First-principles data

Formula  Space group  Case  Theory  Remark  Result  expt.
(001)-oriented Pt2Ag3 surface  I4/mmm, #139  film 10.3 angstroms in thickness  GGA-PBEsol  -  electron work function 4.66 eV  -
Ca2Pt4Zn3Ga  P-4m2  -  HSE  -  DOS within ~0.4 eV of E_F 0.267 states/eV per atom  -
lacunar spinel V4GaSe8  F-43m, #216  -  PBEsol+DMFT  -  largest paramagnetic-state d-shell local moment at long times 1.039 μB; largest instantaneous d-shell moment m_inst 2.070 μB; quasiparticle mass enhancement 2.460  -
Hf3AlN  Cmcm  Co substituting for Al, 1 in 6  N12  doubtful: the cell isn't fully relaxed  DOS within ~0.4 eV of E_F 0.560 states/eV per atom  -
Sc3Pd2  P4/mbm, #127  -  r2SCAN+rVV10  -  DOS within ~0.2 eV of E_F 0.899 states/eV per atom  -
ZnV2O4  I41/amd  -  LDA  not the ground state  DOS within ~0.4 eV of E_F 0.678 states/eV per atom; spin polarization near E_F 74.33 %; highest spin moment of any atom 1.939 μB  ordered moment 0.65 μB (for V, 1.8 K, neutron powder diffraction)
Ca2LaTaN4  Pmn21, #31  neutral nitrogen-site vacancy (V_N) (site 2 of 3), 32-atom cell, chemical potentials of the pure elements  GGA-PBEsol  -  ΔE_f 3.71 eV  -
NiAg7Al8  Pm-3m, #221  -  GGA-PBEsol  -  DOS within ~0.4 eV of E_F 0.390 states/eV per atom; highest Gamma-point phonon wavenumber of the calculated cell 297.4 cm⁻¹  -
V2Pd  P4/nmm, #129  -  HSE  -  mean atomic volume 13.7 Å3/atom  -
Sc8Bi3SbS4  Fmm2, #42  -  GGA-PBEsol  -  DOS within ~0.4 eV of E_F 0.553 states/eV per atom; highest Gamma-point phonon wavenumber of the calculated cell 295.8 cm⁻¹; ΔE_mix vs. Pmmn Sc2SbS and Pmmn Sc2BiS 2.528 meV atom⁻¹  -
SnSi6Ge7  Cm, #8  neutral germanium-site vacancy (V_Ge) (site 4 of 7), 42-atom cell, chemical potentials of the pure elements  GGA-PBEsol  -  ΔE_f 1.77 eV  -
(100)-oriented USiSe surface  I4/mmm, #139  film 7.7 angstroms in thickness  LDA  -  DOS within ~0.2 eV of E_F 2.162 states/eV per atom; spin polarization near E_F 76.11 %; highest spin moment of any atom 1.866 μB  -
HfTa4Nb2C7  C2/m  neutral C vacancy (next to 2 Hf, 1 Nb and 3 Ta), 28-atom cell  MS0  -  DOS within ~0.4 eV of E_F 0.320 states/eV per atom  -
(11-20)-oriented LaAuGe surface  P-6m2, #187  film 4.4 angstroms in thickness  HSE  doubtful: it includes the strain energy of another functional's geometry  surface energy σ 1.17 J/m^2  -
SrRuOsO6  P312  (11-20) surface, 5.3 Å film  GGA-PBEsol  -  valence band maximum below the vacuum level 4.11 eV  -
ScTl2BiSe4  P2/m  -  r²SCAN  -  length of lattice vector a 7.185 Å; unit cell dimension b 4.110 Å; length of lattice vector c 8.009 Å  -
MgHgZn2Se2S2  Cm  -  vdW-DF-C09  -  average electron effective mass 0.11 m_0  -
(010)-oriented CsTlTeSe2 surface  C2/m, #12  film 8.1 angstroms in thickness  r2SCAN+rVV10  -  valence band maximum below the vacuum level 4.11 eV  -
Fe2Pt2Ni5  C2/m  -  r²SCAN  -  magnetization M 1.17 μB/atom  -
InAgGa2S4  I4/m, #87  -  SCAN  -  median energy of optical transitions 4.408 eV  -
GeSc2Te4  I-4, #82  -  GGA-PBEsol  -  second-order elastic constant C44 4.54 GPa; Poisson's ratio from the Hill-averaged bulk and shear moduli 0.398; speed of sound (longitudinal, polycrystalline) 2.384 km s⁻¹; polycrystalline shear wave velocity 0.983 km s⁻¹; elastic Debye temperature θ_D 101.3 K  -
(100)-oriented LaCoNiP2 surface  I-4m2, #119  film 3.8 angstroms in thickness  GGA-PBEsol  -  magnetization M 0.00 μB/atom  -
Nb4Mo2SiGe3  Amm2, #38  -  r²SCAN  -  mass density 8.402 g/cm³; mean nearest-neighbour (NN) spacing 2.568 Å; length of lattice vector a 3.580 Å; unit cell dimension b 9.445 Å; length of lattice vector c 9.464 Å; mean bond length at the Si site for 9-fold coordination 2.605 Å  -
yttrium nickelate (YNiO3)  R-3c, #167  neutral yttrium-site vacancy (V_Y), supercell size: 40 atoms  HSE  -  net spin magnetisation per cell 5 μB; highest spin moment of any atom 1.147 μB  -
Ta2Pt3S2Se8  C2/m, #12  -  rVV10  -  E_form -0.50 eV/atom  -
barium molybdate (BaMoO4)  P21/m, #11  (001)-oriented surface, film 14.9 angstroms in thickness  r²SCAN  -  electron affinity 1.55 eV  -
LaAg4Zn8  C2/m  neutral Ag vacancy (site 1 of 2), 26-atom cell, from the pure elements  BEEF-vdW  doubtful: it includes the strain energy of another functional's geometry  ΔE_f 0.03 eV  -
Sc4TeSe3Cl4  Fmm2, #42  -  r2SCAN+D3(BJ)  -  average electron effective mass 1.40 m_0  -
ilmenite-type ZnTiO3  R-3  Au substituting for Zn, 1 in 8  HISS  -  calculated HOMO-LUMO gap 2.837 eV; net spin magnetisation per cell 1 μB; highest spin moment of any atom 0.605 μB  -
BaPdIn  P213  -  PET-OMat-S (machine-learned potential)  -  bulk modulus K 35 GPa  -
Zr5GaSn3  P63/mcm  Al substituting for Sn, 1 in 12  r²SCAN  -  DOS within ~0.4 eV of E_F 0.620 states/eV per atom  -
RbGa2F7  Cmmm, #65  -  r²SCAN  -  mean atomic volume 12.6 Å3/atom  -